DFT results

DFT (PBEsol) predicts that B₇NAs₆ in R3, no. 146 has a volume of 12.2 Å³ per atom.
DFT (r2SCAN) predicts that SnInSb in P3m1, no. 156 has a density of states within about 0.2 eV of the Fermi level of 0.370 states/eV per atom and a mean Fermi velocity of 8.772 10⁵ m/s.
r2SCAN+SOC gives NbV₂Si₂ in P4/mbm, no. 127 a density of states within about 0.2 eV of the Fermi level of 0.748 states/eV per atom.
GLLB-SC predicts that ordered CdCl₁.₅Br₀.₅ in Pmm2, no. 25 has a hole mass (harmonic mean over directions) of 0.945 m_e.
DFT (PBEsol) gives RuTaK₂O₆ in Fm-3m, no. 225 (remark: doubtful) a longitudinal speed of sound in a polycrystal of 7.531 km/s, a transverse speed of sound in a polycrystal of 4.392 km/s and an elastic Debye temperature of 632.8 K.
BLYP predicts that VRh in Pm-3m has a volume of 14.9 Å³ per atom. In experiments on VRh (P4/mmm), the volume is 13.58 Å³/atom (diffraction).
PET-MAD-S 1.6 (machine-learned potential) predicts that YScAl2N4 in P2/m has a volume of 10.6 Å³ per atom.
DFT (r2SCAN) predicts that Ti₃ZrHf₂N₆ in C2/m, no. 12 (at 6 GPa) has a lattice constant a of 5.372 Å, a lattice constant b of 9.306 Å, a lattice constant c of 5.324 Å, a density of 8.954 g/cm³, a mean distance to the nearest neighbour of 2.155 Å and a shortest distance from N to its first shell of neighbours of 2.131 Å.
r2SCAN+D3(BJ)-ATM gives HgB₂Si₈N₈ in P-3m1, no. 164 a density of states within about 0.4 eV of the Fermi level of 0.427 states/eV per atom.
r2SCAN+rVV10 gives CoSr2I6 in C2/m a lowest optical phonon at the zone centre (negative if imaginary) of -66.53 cm⁻¹.
DFT (LDA) predicts that ordered InP₀.₈Sb₀.₂ in Cm, no. 8 has a formation energy of -0.18 eV per atom.
DFT (r2SCAN) gives ordered BaZr₀.₅Ti₀.₅N₂ in P4mm, no. 99 (remark: without LO-TO splitting) a highest zone-center phonon of 779 cm⁻¹.
PET-MAD-S 1.6+D3(BJ) (machine-learned potential) predicts that ZnPbNa₂F₆ in Fm-3m, no. 225 has a formation energy of -2.54 eV per atom.
hybrid DFT (HSE06) predicts that Al₂Ru₃Ti in Cmmm, no. 65 has a volume of 13.5 Å³ per atom.
hybrid DFT (HSE06) gives Pd₂BaP₄ in I4/mmm, no. 139 a lowest optical phonon at the zone centre (negative if imaginary) of 73.89 cm⁻¹.
DFT (r2SCAN) gives Al₂GaB₂Sb₅ in R3m, no. 160 (-1.5% uniaxial strain along [0001]) (remark: without LO-TO splitting) a highest zone-center phonon of 584 cm⁻¹.